cubic Ti2Ni in Fd-3m, -2.4% strain applied along the [001] axis | PBEsol | average volume per atom 14.3 Å³ per atom [experimental value: unstrained Ti2Ni (Fd-3m): volume 14.94 Å³/atom (diffraction)]
monoclinic V2TaCrC4 in C2/m | PET-OMat-S (machine-learned potential) | average volume per atom 9.6 Å³ per atom
hexagonal GdCu5 in P6/mmm | PBEsol | average volume per atom 14.4 Å³ per atom [experimental value: volume 14.96 Å³/atom (diffraction)]
orthorhombic CuSn4 in Ccce, under biaxial strain of -1% in the (001) plane | LDA | average volume per atom 22.5 Å³ per atom
rhombohedral diiron trioxide in R-3c, +0.5% strain applied along the [1-100] axis | CHGNet 0.3.0 (machine-learned potential) | average volume per atom 10.7 Å³ per atom [experimental value: unstrained Fe2O3 (R-3c): volume 10.06 Å³/atom (diffraction)]
orthorhombic PdNi in Pmmn, spin polarisation off | LDA | average volume per atom 12.2 Å³ per atom
tetragonal Cd2Au in I4/mcm | PET-MAD-S 1.6 (machine-learned potential) | average volume per atom 20.7 Å³ per atom
tetragonal SnSi2 in I4/mmm | r2SCAN | average volume per atom 19.7 Å³ per atom